Computed values

- TiSc2N (space group Immm): r2SCAN computed band-gap energy 0.0 eV
- GaAl5N5Sb (space group P3m1): LDA D(E) averaged from about 0.4 eV below to about 0.4 eV above EF 0.093 states/eV per atom
- Ba2RuInO6 (space group Fm-3m), +0.5% biaxial strain in the (111) plane: r2SCAN (remark: not the ground state) magnetic moment per atom 0.3 μB/atom
- Al3CoTa2 (space group R-3m), uniaxial [11-20] strain of +1%: WC D(E) averaged from about 0.2 eV below to about 0.2 eV above EF 0.796 states/eV per atom, energy relative to the unstrained structure 1.311 meV per atom, σ_uniaxial (tensile > 0) 2.678 GPa
- InCdLiSe3 (space group Cm), -1.2% (001) biaxial strain: LDA energy relative to the unstrained structure 1.345 meV per atom, average in-plane stress (tensile positive) -0.668 GPa
- NiPt2Fe (space group P4/mmm): r2SCAN+rVV10 D(E) averaged from about 0.2 eV below to about 0.2 eV above EF 0.598 states/eV per atom, ⟨vF⟩ 4.297 10⁵ m/s, spin polarization ratio near the Fermi energy -54.71 %, largest on-site spin moment 3.445 μB
- AlN (space group R3m), uniaxial [0001] strain of -1.6%: r2SCAN softest optical mode frequency at q = 0 (negative if unstable) 147.1 cm-1, isotropic average of the lattice thermal conductivity tensor at 300 K 234.5 W m⁻¹ K⁻¹, lattice thermal conductivity κ⊥ (normal to c) at 300 K 258.4 W m⁻¹ K⁻¹, Tr(κL)/3 at 300 K with zero isotopic mass variance 234.8 W m⁻¹ K⁻¹; vs observed: unstrained AlN (P63mc): thermal conductivity 260 W/(m K) (ceramic, >99.8% purity); unstrained AlN (wurtzite, P63mc): thermal conductivity 180 W/(m K) (ceramic)
- Ga2B4As3Sb3 (space group P3m1), +1% (0001) biaxial strain: HSE06 computed band-gap energy 0.8 eV
- In4HgSb4Se (space group R3m): PBEsol softest optical mode frequency at q = 0 (negative if unstable) 19.69 cm-1
- SnSi6C (space group P-42m), +1.2% (001) biaxial strain: r2SCAN cell volume per atom 19 Å³ per atom
- Al3ScN4 (space group P3m1), (0001) biaxial strain, ε∥ = +1%, ε⊥ = 0: HSE06 computed band-gap energy 4.3 eV
- ZnMgSi2P4 (space group I-4): HSE06 cell length a 5.540 angstrom, c lattice constant 10.41 angstrom, density 2.803 g/cm³, average nearest-neighbour interatomic distance 2.303 angstrom, mean P–neighbor distance (4 nearest neighbors) 2.356 angstrom
- AlGaZn3S6 (space group R3m): HISS computed band-gap energy 0.8 eV
- AlNiWTi (space group F-43m): optPBE-vdW enthalpy of formation -0.1 eV per atom
- Sn4NiIr (space group P4/mmm): BEEF-vdW computed band-gap energy 0.0 eV
- Ir2ZrCa (space group P4/mmm): LDA (remark: doubtful) D(E) averaged from about 0.2 eV below to about 0.2 eV above EF 0.397 states/eV per atom, ⟨vF⟩ 5.043 10⁵ m/s
- Ag2Li6B (space group Fm-3m): PET-MAD-S 1.6 (machine-learned potential) elastic constant C11 42.25 GPa, elastic constant C12 17.44 GPa, elastic constant C44 -6.16 GPa
- Sn2Rh (space group I4/mcm), in the CoSn2 lattice: r2SCAN basal-plane ρe-ph at 300 K 8.531 μΩ cm, phonon-limited resistivity along the c axis at 300 K 18.10 μΩ cm, electron-phonon interaction constant lambda 0.303, electron mean free path at 300 K 15.22 nm
- Fr3HBr2 (space group P-3m1): r2SCAN cell volume per atom 46 Å³ per atom
- InBi (space group P4/nmm): PBEsol cell length a 4.897 angstrom, c lattice constant 4.871 angstrom, density 9.207 g/cm³, average nearest-neighbour interatomic distance 3.131 angstrom; vs observed: a = 5, c = 4.77 Å (PH4I type (B10))
- WPt2 (space group Immm), +1% biaxial strain in the (001) plane: HSE12 cell volume per atom 15 Å³ per atom
- SnZnCu2S4 (space group I-4), uniaxial [001] strain of +1%: HSE06 (remark: without LO-TO splitting) highest optical phonon frequency at Γ 353 cm-1; vs observed: unstrained SnZnCu2S4 (I-4): highest zone-centre phonon 352 cm⁻¹ (single crystal, polarised Raman scattering)
- ZnCdMgO3 (space group P3m1), uniaxial [1-100] strain of -1.5%: MACE-MPA-0 (machine-learned potential) cell volume per atom 14 Å³ per atom
- Al2Mo (space group Cmmm): r2SCAN D(E) averaged from about 0.2 eV below to about 0.2 eV above EF 0.679 states/eV per atom
- cinnabar (HgS) (space group P3_221), -3% (10-10) biaxial strain: MACE-MPA-0+D3(BJ) (machine-learned potential) energy relative to the unstrained structure 7.659 meV per atom, average in-plane stress (tensile positive) -1.809 GPa
- NbTaLu2O8 (space group P2): WC (remark: doubtful: it includes the strain energy of another functional's geometry) enthalpy of formation -3.2 eV per atom
- MgCaPH (space group R-3m): SevenNet-l3i5 (machine-learned potential) (remark: without LO-TO splitting) highest optical phonon frequency at Γ 1091 cm-1
- wurtzite-derived Zn2PN3, uniaxial [100] strain of -1%: r2SCAN cell length a 9.235 angstrom, cell length b 5.466 angstrom, c lattice constant 4.940 angstrom, density 5.427 g/cm³, average nearest-neighbour interatomic distance 1.752 angstrom, minimum first-shell distance around P 1.611 angstrom; vs observed: Zn2PN3 (Cmc21): a = 9.418, b = 5.44, c = 4.948 Å (powder X-ray diffraction, on the paper's own axes)
- cubic LaH2, +2% (110) biaxial strain: MS-PBEl D(E) averaged from about 0.2 eV below to about 0.2 eV above EF 0.314 states/eV per atom, ⟨vF⟩ 5.210 10⁵ m/s, energy relative to the unstrained structure 4.707 meV per atom, average in-plane stress (tensile positive) 2.555 GPa
- IrKSe2 (space group P-3m1): PBEsol softest optical mode frequency at q = 0 (negative if unstable) 95.33 cm-1
- AlZn2La3Mg3 (space group P-62m): HSE06 elastic constant C33 78.24 GPa, elastic constant C44 37.20 GPa, Poisson's ratio (Voigt–Reuss–Hill average) 0.286, longitudinal wave speed cL in a polycrystal 4.070 km s⁻¹, transverse wave speed cT in a polycrystalline solid 2.227 km s⁻¹, θD from elastic constants 249.4 K
- AlGaB3N5 (space group R3m), +1.5% (0001) biaxial strain: LDA energy relative to the unstrained structure 7.014 meV per atom, average in-plane stress (tensile positive) 9.423 GPa